DFT results

PBE predicts that W2KP3 [No. 194] has a volume per atom of 18.1 Å3/atom.
Band-to-band tunnelling model with HSE06 gap and PBE momentum matrix elements gives a cubic (3C) AlGa3N4 layer with a thickness of 20 µm and a doping density of 9 × 10¹⁵ cm⁻³ a tunneling current density at breakdown (log10) of -19.6 A/cm².
r2SCAN predicts that Ru2ScY2 [No. 139] has a density of 6.62 g cm⁻³, an E_compound − E_competing phases of 27 meV atom⁻¹, an atomization energy per atom of 5.36 eV atom⁻¹ and a DOS(EF) of 0.51 per eV per atom.
Our DFT code (PBEsol) gives TiN: the TiN(001) surface with 1 O and 2 H added, and 1 Ti removed, structure f1c886 an energy change from the start of -0.61 eV.
Quantum ESPRESSO (PBE, equivalent core) predicts that the HO–Si(O)–NH–Si–NH2 surface dimer (strain ε = +1%) has a N(1s) core-electron binding energy shift of -0.06 eV and a left-atom Si 2p BE shift of 1.99 eV.
r2SCAN gives Al2Ga7ScO15 [No. 148] a calculated bandgap energy of 4.16 eV.
VASP (PBEsol with hybrid band edges) predicts that Cu2O with Mg impurities at 10^17.5 cm⁻³, grown at 890 °C under conditions corresponding to 1 on a scale from anion-poor (0) to anion-rich (1) has a log10 of the number of compensating elementary charges per cm³ of 19.3.
PBE gives Rh11Ce4Ba2 [No. 164] a formation energy per atom of -0.51 eV atom⁻¹.
VASP (PBE, one k-point) gives O–Sn in 3 µm of silicon, doped to 1.2e15 cm⁻³ a first defect level above the valence band maximum of 0.974 eV, a depth of the last level below the conduction band edge of 0.180 eV and a log10 of the dark current per unit area of -20.2 A/cm².
PBEsol predicts that Al3GaAs4 (1.65 µm, 1e15 cm⁻³ doping) has an energy above the parent binary compounds of 3.2 meV atom⁻¹.
HSE06 predicts that CuLi3O2 [No. 72] has a calculated bandgap energy of 3.18 eV.
PBE gives the (110) surface of PaIr3 [Pm-3m] an electron work function of 4.06 eV.
HSE06 predicts that Cu3Rb3As2 [No. 186] has a calculated lowest direct bandgap of 2.15 eV.
r2SCAN gives the (0001) Sn3Ti5C3 surface [No. 160] a r2SCAN H2(g) dissociative chemisorption barrier of 0.82 eV, an energy of the H2 dissociation transition state with the r2SCAN functional of 0.82 eV and a r²SCAN co-adsorption energy of adjacent H2 fragments of 0.11 eV.
r2SCAN+rVV10 gives SrSnS2 [P21/c] a formation energy per atom of -1.48 eV atom⁻¹.
RPBE against the same mixture gives Nb5TiB6S6 [No. 157] (compare: mixture) a RPBE formation energy with respect to the mixture of competing phases of 15 meV atom⁻¹.
r2SCAN predicts that cubic SrTiO3 [Pm-3m] has a volume per atom of 11.9 Å3/atom. Experimentally, it has a volume of 11.91 Å³/atom (diffraction).
r2SCAN predicts that Al4GeO18As4 [No. 1] has a formation energy per atom of -2.11 eV atom⁻¹.
r2SCAN+rVV10 gives the (101) AuTh2Si3 surface [No. 44] a surface energy per unit area of 1.60 J m-2.
Our DFT code (PBEsol) predicts that AlN: AlN with 1 C added, and 1 Al and 2 N removed, in charge state +1, structure 484eae has an energy change from the start of -3.89 eV.
r2SCAN gives SrAlF5 [C2/c] a net magnetic moment μ of 0.00 μB/atom.
r2SCAN+rVV10 gives BiLiS2 [No. 141] a formation energy per atom of -0.86 eV atom⁻¹.
HSE06 gives AuBO3 [No. 148] a calculated bandgap energy of 2.20 eV.
r2SCAN predicts that NpOS [P4/nmm] (face: (0 0 1)) has a relative area of the {001} form in the equilibrium morphology of 34 %.
effective-mass theory with HSE06 parameters predicts that silicon doped with 1×10¹⁶ cm⁻³ gallium and strained by +0.35% has an RMS radius of 2.40 nm.
VASP (PBEsol with hybrid band edges) predicts that GaSe with Cd impurities at 10^17.68 cm⁻³, grown at 900 °C under conditions corresponding to 0.77 on a scale from anion-poor (0) to anion-rich (1) has a decimal logarithm of the hole number density per cubic centimetre of 15.95 and a dopant chemical potential relative to saturation of -0.277 eV.
VASP (PBE, full mesh) gives Si:Te (thickness 1.9 µm, background doping 2e14 cm⁻³) a log10 of the dark current per unit area of -16.7 A/cm².
r2SCAN+rVV10 gives AlSbO4 [P21212] an E_compound − E_competing phases of 30 meV atom⁻¹.
r2SCAN+rVV10 gives the (001) Pt2CsSb2 surface [No. 139] (alternate slab termination) (remark: perhaps lowered by a distortion) a surface energy per unit area of 0.51 J m-2.
r2SCAN predicts that Ho2CuAuPb2 [P3m1] has a volume per atom of 23.2 Å3/atom.
PBE gives AuPtBa2 [No. 225] (spin-restricted) a density of 9.17 g cm⁻³, an atomization energy per atom of 3.81 eV atom⁻¹ and a DOS(EF) of 0.49 per eV per atom.
r2SCAN+rVV10 gives BiZrLa [No. 139] a volume per atom of 29.1 Å3/atom.